Calculated properties

DFT (PBEsol) predicts that Hg1 Pb2 S2 Se1 in P3m1, No. 156 has a cell length a of 4.142 angstrom, a c-axis length of 9.948 angstrom, a density of 8.518 g/cm3 and a nearest-neighbor distance averaged over all atoms of 2.873 angstrom. DFT-LDA gives La2ScAlO6 in P4/mmm a cell length a of 3.897 angstrom, a c-axis length of 7.664 angstrom, a density of 6.359 g/cm3, a nearest-neighbor distance averaged over all atoms of 2.053 angstrom, a minimum first-shell distance around Al of 1.800 angstrom and a distance from Al to its farthest first-shell neighbor of 1.948 angstrom. PBE+D3(BJ) predicts that Sc2 Se1 Te1 in P3m1, No. 156 ((0001) plane strained biaxially by +1.6%) has a cell length a of 3.906 angstrom, a c-axis length of 22.07 angstrom, a density of 5.065 g/cm3, a nearest-neighbor distance averaged over all atoms of 2.779 angstrom, a minimum first-shell distance around Se of 2.619 angstrom and a distance from Se to its farthest first-shell neighbor of 2.834 angstrom. In experiments on Sr2PdO3 (Immm), a = 3.531 Å (295 K, powder X-ray diffraction, on the paper's own axes). In experiments on unstrained Sr2PdO3 (Immm), the density is 6.06 g/cm³ (X-ray density, X-ray powder diffraction). DFT (PBE) predicts that Sr2PdO3 in Immm (-0.75% biaxial strain in the (100) plane) has a cell length a of 3.603 angstrom, a cell parameter along the b axis of 4.003 angstrom, a c-axis length of 12.79 angstrom, a density of 5.935 g/cm3, a nearest-neighbor distance averaged over all atoms of 2.172 angstrom and a minimum first-shell distance around O of 2.001 angstrom. DFT (PBEsol) predicts that Co1 Ni3 Pt2 Si6 in P4mm, No. 99 ((001) plane strained biaxially by +1%) has a cell length a of 3.260 angstrom, a c-axis length of 14.19 angstrom, a density of 8.736 g/cm3, a nearest-neighbor distance averaged over all atoms of 2.321 angstrom, a minimum first-shell distance around Si of 2.229 angstrom and a distance from Si to its farthest first-shell neighbor of 2.833 angstrom. DFT (PBEsol) predicts that Ga1 In2 P3 in Imm2, No. 44 has a cell length a of 4.040 angstrom, a cell parameter along the b axis of 12.14 angstrom, a c-axis length of 5.739 angstrom, a density of 4.628 g/cm3, a nearest-neighbor distance averaged over all atoms of 2.419 angstrom and a minimum first-shell distance around In of 2.526 angstrom. DFT (PBEsol) gives Ga1 Li2 Ni3 in R-3m, No. 166 a cell length a of 4.748 angstrom, a c-axis length of 11.65 angstrom, a density of 5.686 g/cm3, a nearest-neighbor distance averaged over all atoms of 2.500 angstrom, a minimum first-shell distance around Ga of 2.377 angstrom and a distance from Ga to its farthest first-shell neighbor of 2.377 angstrom. DFT (PBE) predicts that SnGeSi4N8 in Pm (-2% biaxial strain in the (001) plane) has a cell length a of 7.727 angstrom, a cell parameter along the b axis of 2.976 angstrom, a c-axis length of 8.011 angstrom, a density of 4.263 g/cm3, a nearest-neighbor distance averaged over all atoms of 1.762 angstrom and a minimum first-shell distance around Ge of 1.836 angstrom. r2SCAN meta-GGA predicts that PtPdSi2 in Pmc21 has a cell length a of 3.534 angstrom, a cell parameter along the b axis of 6.044 angstrom, a c-axis length of 5.601 angstrom, a density of 9.929 g/cm3, a nearest-neighbor distance averaged over all atoms of 2.429 angstrom and a minimum first-shell distance around Pd of 2.446 angstrom. PBE+D3(BJ) gives Mo2Se3Te in P3m1 a cell length a of 3.331 angstrom, a c-axis length of 25.92 angstrom, a density of 7.418 g/cm3, a nearest-neighbor distance averaged over all atoms of 2.562 angstrom, a minimum first-shell distance around Te of 2.703 angstrom and a distance from Te to its farthest first-shell neighbor of 2.703 angstrom. DFT (PBEsol) gives Mo1 O9 W2 in P-3m1, No. 164 (+1.6% [0001] uniaxial strain) a cell length a of 5.346 angstrom, a c-axis length of 6.690 angstrom, a density of 6.094 g/cm3, a nearest-neighbor distance averaged over all atoms of 1.902 angstrom, a minimum first-shell distance around W of 1.907 angstrom and a distance from W to its farthest first-shell neighbor of 1.907 angstrom. DFT (PBEsol) gives N4 Sc3 Ti1 in Pm-3m, No. 221 a cell length a of 4.392 angstrom, a density of 4.681 g/cm3, a nearest-neighbor distance averaged over all atoms of 2.196 angstrom, a minimum first-shell distance around Sc of 2.196 angstrom and a distance from Sc to its farthest first-shell neighbor of 2.196 angstrom. DFT (PBE) predicts that NbCr2MoP4 in Pm (at 6 GPa) has a cell length a of 5.460 angstrom, a cell parameter along the b axis of 3.132 angstrom, a c-axis length of 6.641 angstrom, a density of 6.304 g/cm3 and a nearest-neighbor distance averaged over all atoms of 2.342 angstrom. DFT (PBEsol) gives Cs2LiSbCl6 in I4/mmm a cell length a of 7.354 angstrom, a c-axis length of 10.40 angstrom, a density of 3.586 g/cm3 and a nearest-neighbor distance averaged over all atoms of 2.793 angstrom. r2SCAN meta-GGA gives Ge1 Si7 in Pm, No. 6 (-2.4% [001] uniaxial strain) a cell length a of 6.379 angstrom, a cell parameter along the b axis of 3.873 angstrom, a c-axis length of 6.502 angstrom, a density of 2.783 g/cm3, a nearest-neighbor distance averaged over all atoms of 2.332 angstrom and a minimum first-shell distance around Ge of 2.366 angstrom. DFT (PBE) predicts that In1 N4 Sc2 Y1 in I-4m2, No. 119 ((001) plane strained biaxially by +2%) has a cell length a of 4.772 angstrom, a c-axis length of 9.213 angstrom, a density of 5.534 g/cm3, a nearest-neighbor distance averaged over all atoms of 2.257 angstrom, a minimum first-shell distance around N of 2.206 angstrom and a distance from N to its farthest first-shell neighbor of 2.400 angstrom. In experiments on La2 Mn2 O3 Se2 (I4/mmm), a = 4.127, c = 18.806 Å (single crystal, 100 K, single-crystal X-ray diffraction). DFT (PBE) predicts that La2 Mn2 O3 Se2 in I4/mmm, No. 139 (non-spin-polarized) has a cell length a of 3.983 angstrom, a c-axis length of 18.06 angstrom, a density of 6.880 g/cm3 and a nearest-neighbor distance averaged over all atoms of 2.281 angstrom. PBE+D3(BJ) predicts that Mo1 Te4 W1 in Pm, No. 6 ((001) plane strained biaxially by -1%) has a cell length a of 6.237 angstrom, a cell parameter along the b axis of 3.447 angstrom, a c-axis length of 13.62 angstrom, a density of 8.964 g/cm3, a nearest-neighbor distance averaged over all atoms of 2.736 angstrom and a minimum first-shell distance around Mo of 2.697 angstrom. DFT (PBEsol) predicts that Al2 Au3 Co3 in Fmmm, No. 69 has a cell length a of 7.480 angstrom, a cell parameter along the b axis of 7.603 angstrom, a c-axis length of 7.639 angstrom, a density of 12.56 g/cm3 and a nearest-neighbor distance averaged over all atoms of 2.666 angstrom. r2SCAN meta-GGA gives Hf1 Mo1 N4 W2 in P-3m1, No. 164 ((11-20) plane strained biaxially by +1.2%) a cell length a of 2.905 angstrom, a c-axis length of 11.73 angstrom, a density of 13.66 g/cm3, a nearest-neighbor distance averaged over all atoms of 2.209 angstrom, a minimum first-shell distance around Mo of 2.210 angstrom and a distance from Mo to its farthest first-shell neighbor of 2.213 angstrom. r2SCAN meta-GGA predicts that Ge1 Si5 in Pmma, No. 51 has a cell length a of 11.62 angstrom, a cell parameter along the b axis of 3.872 angstrom, a c-axis length of 5.468 angstrom, a density of 2.877 g/cm3, a nearest-neighbor distance averaged over all atoms of 2.359 angstrom and a minimum first-shell distance around Si of 2.347 angstrom. DFT (PBEsol) predicts that K1 La1 Nb1 O6 Ru1 in F-43m, No. 216 (-3% [111] uniaxial strain) has a cell length a of 7.868 angstrom, a density of 6.390 g/cm3, a nearest-neighbor distance averaged over all atoms of 2.114 angstrom, a minimum first-shell distance around Nb of 1.955 angstrom, a distance from Nb to its farthest first-shell neighbor of 1.968 angstrom and a mean lateral strain ε_lat of 1.133 %. DFT (PBEsol) predicts that Al1 Cu2 In1 O4 in P-3m1, No. 164 ((0001) plane strained biaxially by -1.6%) has a cell length a of 3.020 angstrom, a c-axis length of 11.63 angstrom, a density of 6.020 g/cm3, a nearest-neighbor distance averaged over all atoms of 1.891 angstrom, a minimum first-shell distance around Al of 1.970 angstrom and a distance from Al to its farthest first-shell neighbor of 1.970 angstrom. Experiment gives CaZnSi2O6 (C2/c) a = 9.796, b = 8.978, c = 5.251 Å (X-ray diffraction, on the paper's own axes). DFT (PBEsol) predicts that CaZnSi₂O₆ clinopyroxene has a cell length a of 9.836 angstrom, a cell parameter along the b axis of 8.938 angstrom, a c-axis length of 5.263 angstrom, a density of 3.846 g/cm3, a nearest-neighbor distance averaged over all atoms of 1.738 angstrom and a β (conventional cell) of 105.9 deg.